First-principles data

1. rock-salt YSb [Fm-3m]: r²SCAN0 a 6.201 angstrom [experiment: a = 6.165 Å (diffraction)]
2. LaCuOSe (lanthanum copper oxyselenide) [P4/nmm]: vdW-DF3-opt2 a 4.049 angstrom, c 8.688 angstrom [experiment: a = 4.067, c = 8.801 Å]
3. Tb4GaSbS9 [Aea2]: r²SCANh a 13.519 angstrom, b-axis length 13.884 angstrom, c 14.139 angstrom [experiment: a = 13.53, b = 13.85, c = 14.05 Å (293 K, diffraction, on the paper's own axes)]
4. As2 K3 S8 Sm1 [C2/c]: BLYP a 10.793 angstrom, b-axis length 20.218 angstrom, c 9.347 angstrom, beta 118.25 deg
5. CdP4 [P21/c]: HSE a 5.295 angstrom, b-axis length 5.168 angstrom, c 7.645 angstrom, beta 99.03 deg [experiment: a = 5.27, b = 5.19, c = 7.66 Å (X-ray diffraction, on the paper's own axes)]
6. LiClO4 (lithium perchlorate) [Pnma]: revPBE a 8.938 angstrom, b-axis length 7.374 angstrom, c 5.109 angstrom [experiment: a = 8.657, b = 6.913, c = 4.832 Å (diffraction, on the paper's own axes)]
7. AgI [F-43m]: PBE0 a 6.620 angstrom [experiment: a = 6.495 Å (miersite, sphalerite type, 298 K, X-ray diffraction)]
8. CsCl-type HfCo: MS2 a 3.144 angstrom [experiment: a = 3.164 Å (CsCl type)]
9. CdCl2-type cobalt chloride [R-3m]: r²SCAN+rVV10 a 3.525 angstrom, c 17.125 angstrom [experiment: a = 3.553, c = 17.39 Å (CdCl2 type)]
10. tetragonal TlInTe2 [I4/mcm]: r²SCAN+rVV10 a 8.525 angstrom, c 7.220 angstrom [experiment: a = 8.494 Å]
11. KBH4 (potassium borohydride) [P4_2/nmc]: PBE0 a 4.725 angstrom, c 6.613 angstrom [experiment: a = 4.684, c = 6.571 Å (low-temperature tetragonal, below 197 K)]
12. chalcopyrite zinc tin phosphide: HSE a 5.670 angstrom, c 11.339 angstrom [experiment: a = 5.65, c = 11.3 Å (chalcopyrite, 298 K)]
13. Na1 O6 Sc1 Se2 [Pnma]: GGA-PBEsol a 12.696 angstrom, b-axis length 5.503 angstrom, c 8.160 angstrom [experiment: a = 12.807, b = 5.465, c = 8.141 Å (298 K, diffraction, on the paper's own axes)]
14. NbF5 (niobium pentafluoride) [C2/m]: revPBE (remark: it relaxed far from the starting structure) a 11.978 angstrom, b-axis length 16.760 angstrom, c 6.901 angstrom, beta 91.02 deg [experiment: a = 9.627, b = 14.456, c = 5.128 Å (293 K, powder XRD, on the paper's own axes)]
15. skutterudite CeFe4P12: r²SCAN-L a 7.802 angstrom [experiment: a = 7.792 Å (filled skutterudite, X-ray diffraction)]
16. luberoite (Pt5Se4): OFR2 a 6.562 angstrom, b-axis length 4.645 angstrom, c 11.147 angstrom, beta 101.32 deg [experiment: a = 6.584, b = 4.602, c = 11.1 Å (single crystal, X-ray diffraction, on the paper's own axes)]
17. Br6 Te1 Tl2 [P4/mnc]: SCAN a 7.359 angstrom, c 11.085 angstrom [experiment: a = 7.468 Å (X-ray powder diffraction)]
18. Cs2 O12 Te1 W3 [P6_3]: HSEsol a 7.279 angstrom, c 12.376 angstrom [experiment: a = 7.328, c = 12.408 Å (296 K, diffraction)]
19. transjordanite (dinickel phosphide): revTPSS a 5.796 angstrom, c 3.306 angstrom [experiment: a = 5.865, c = 3.387 Å (hexagonal)]
20. pyrope (Mg3Al2Si3O12): revTPSS a 11.493 angstrom [experiment: a = 11.459 Å (pyrope)]
21. D03 Fe3Ga: rev-vdW-DF2 a 5.713 angstrom [experiment: a = 5.812 Å]
22. calcite-type VBO3 [R-3c]: LAK a 4.650 angstrom, c 14.687 angstrom [experiment: a = 4.573, c = 14.32 Å (diffraction)]
23. CsLiSO4 [Pnma]: BLYP a 9.168 angstrom, b-axis length 5.570 angstrom, c 9.749 angstrom [experiment: a = 8.82, b = 5.456, c = 9.456 Å (diffraction, on the paper's own axes)]
24. argyrodite Ag8GeS6: PBE0 a 15.251 angstrom, b-axis length 7.571 angstrom, c 10.695 angstrom [experiment: a = 15.147, b = 7.47, c = 10.585 Å (298 K, powder XRD, on the paper's own axes)]
25. Ga1 Nb4 S8 [F-43m]: GGA-PBEsol a 9.918 angstrom [experiment: a = 10.02 Å (X-ray diffraction)]
26. rhombohedral germanium telluride: r²SCAN a 4.189 angstrom, c 11.040 angstrom [experiment: a = 4.163 Å (powder X-ray diffraction)]
27. monoclinic thorium dicarbide: MS2 a 6.719 angstrom, b-axis length 4.221 angstrom, c 6.662 angstrom, beta 103.55 deg [experiment: a = 6.691, b = 4.231, c = 6.744 Å (monoclinic C2/c, powder, on the paper's own axes)]
28. magnesium aluminate spinel [Fd-3m]: AM05 a 8.115 angstrom [experiment: a = 8.086 Å (spinel)]
29. Ba1 I4 O12 Pd1 [P1]: GGA-PBEsol a 5.790 angstrom, b-axis length 7.293 angstrom, c 7.908 angstrom, unit-cell parameter α 105.24 deg, beta 93.60 deg, γ 113.33 deg
30. BiTeI [P3m1]: BEEF-vdW a 4.465 angstrom, c 7.534 angstrom [experiment: a = 4.339, c = 6.854 Å (hexagonal layered polar ambient-pressure phase, x-ray diffraction)]
31. Mn3 Sn1 [P6_3/mmc]: r²SCAN0 a 6.033 angstrom, c 4.794 angstrom [experiment: a = 5.665, c = 4.533 Å (Ni3Sn (D0_19) type, Mn-saturated at 490-640 C, X-ray diffraction)]
32. delta-erbium(III) sulfide [P2_1/m]: B3LYP a 10.175 angstrom, b-axis length 4.039 angstrom, c 17.770 angstrom, beta 98.59 deg